First-principles data

## BaYPdNiO5 (space group P4mm), at 2.5 GPa
MACE-MPA-0 (machine-learned potential) results
average volume per atom: 13 Å3/atom

## Co3Si2 (space group R-3m)
r²SCAN results
total magnetic moment per atom: 0.3 μB/atom

## HfTa2SiC4 (space group P3m1)
HISS results
lowest ω_opt(Γ) (< 0 if imaginary): 67.84 1/cm

## PbSnSeTe (space group Amm2)
HSE06 results
theoretical energy band gap: 0.3 eV

## HRhS2 (space group Pmn2_1)
evGW0@r2SCAN results
absorption edge at α = 10 μm⁻¹: 1.666 eV
optical reflectance for 589 nm light: 46.34 %
refractive index at 589 nm: 4.098
extinction coefficient k at 589 nm: 2.135
refractive index at 193 nm: 1.767
extinction coefficient k at 193 nm: 1.412

## WAl3 (space group I4/mmm)
HSE06 results
theoretical energy band gap: 0.0 eV

## AuCoCl3 (space group Cmc2_1)
PBEsol results
highest spin magnetic moment among all atomic sites: 2.342 μ_B

## Sr2TeI2 (space group R-3m)
PBEsol+D3(BJ) results
remark: without LO-TO splitting
highest Γ-point phonon frequency: 160 1/cm

## RuW3Ni2Ag2Al8 (space group Fmmm)
optB86b-vdW results
theoretical energy band gap: 0.0 eV

## BaAg2As2 (space group I4/mmm), at 4 GPa
r²SCAN results
average volume per atom: 22 Å3/atom
experimental value: BaAg2As2 (I4/mmm) at ambient pressure: volume = 23.02 Å³/atom (295 K, diffraction)

## CsGeBiI6 (space group P312)
r²SCAN results
average volume per atom: 52 Å3/atom

## Cu4LiAl (space group C2/m), +2% uniaxial deformation along [001], cell otherwise fixed
r²SCAN results
near-Fermi-level density of states (DOS, window half-width ≈ 0.2 eV): 0.281 states/eV per atom
ΔE vs. the undeformed cell: 2.704 meV per atom
uniaxial stress σ (positive in tension): 3.513 GPa

## LaCuO3 (space group R-3c), +1% biaxial strain in the (0001) plane
r²SCAN results
near-Fermi-level density of states (DOS, window half-width ≈ 0.2 eV): 0.262 states/eV per atom
ΔE vs. the undeformed cell: 1.821 meV per atom
average of the two in-plane principal stresses (tension taken as positive): 2.765 GPa

## La2Cu3Al4Ge (space group P-4m2)
r²SCAN results
ΔH_f: -0.5 eV per atom

## DyCsSe2 (space group R-3m)
PBEsol results
ρ_calc: 6.011 g/cm³
average nearest-neighbor distance ⟨d_NN⟩: 3.034 Å
a: 4.194 Å
unit cell dimension c: 24.67 Å
mean bond length between the Cs site and its 6 nearest neighbours: 3.536 Å

## Cu6Si (space group P4/mmm)
PET-OMat-S (machine-learned potential) results
ΔH_f: 0.0 eV per atom

## C10H14O4Pt (space group P-1)
optB88-vdW results
remark: doubtful
m_e*: 2.79 m₀

## C9H5N (space group P-1), at 1 GPa
rVV10 results
theoretical energy band gap: 2.7 eV

## LiLu2OsO6 (space group P2_1/c)
BEEF-vdW results
remark: doubtful: it includes the strain energy of another functional's geometry
ΔH_f: -2.5 eV per atom

## PbSiOSe2 (space group P2_12_12_1)
PBEsol results
lowest ω_opt(Γ) (< 0 if imaginary): 23.47 1/cm

## Nb3C4 (space group Immm)
HSE06 results
lowest ω_opt(Γ) (< 0 if imaginary): 59.90 1/cm

## MgLa2NbO6 (space group R-3)
r²SCAN results
average volume per atom: 13 Å3/atom

## CoPt2Ni8 (space group C2/m), biaxial ε_∥ = +1%, (010) plane
rMS-RPBEl results
remark: doubtful: the cells may be in different spin or electronic states, so their differences needn't come from the stated change
near-Fermi-level density of states (DOS, window half-width ≈ 0.4 eV): 1.060 states/eV per atom
degree of spin polarisation around E_F: -62.55 %
highest spin magnetic moment among all atomic sites: 1.907 μ_B

## CdSnMg2O4 (space group Pmm2)
r²SCAN results
harmonic average of the effective mass of holes over crystal directions: 2.210 m₀